Computed values

According to r2SCAN, Ge substituting for Si in NiSi2 [Fm-3m] (1 in 16) has a density of states within about 0.4 eV of the Fermi level of 0.270 states/eV per atom. At the PBEsol level, the (11-20) surface of In2CO [P-6m2] (3.9 Å film) shows a surface energy of 0.78 J/m². At the PBEsol level, a TaNb2C3(001) slab [Immm] (14.3 Å film) shows a work function of 3.76 eV. At the LDA level, a film, in (001) orientation, of AgCl (silver chloride) (about 11 Å thick) shows a calculated band gap of 0.86 eV. According to WC, a NiW(110) slab [P4/mmm] (11.2 Å film) (remark: doubtful) has a density of states within about 0.2 eV of the Fermi level of 0.913 states/eV per atom. At the PW91 level, the (11-20) surface of Zn5S4Se [R3m] (7.8 Å film) (remark: doubtful: it includes the strain energy of another functional's geometry) shows a surface energy of 0.46 J/m². According to SevenNet-l3i5 (machine-learned potential), a neutral Si-site vacancy in Co3NiGeSi3 [R3] (32-atom cell, from the pure elements) has a defect formation energy of 1.03 eV. At the PBE+D3(BJ) level, MgO (magnesium oxide) shows a volume of 9.6 Å³ per atom. In the lab, it shows a volume of 9.34 Å³/atom (diffraction).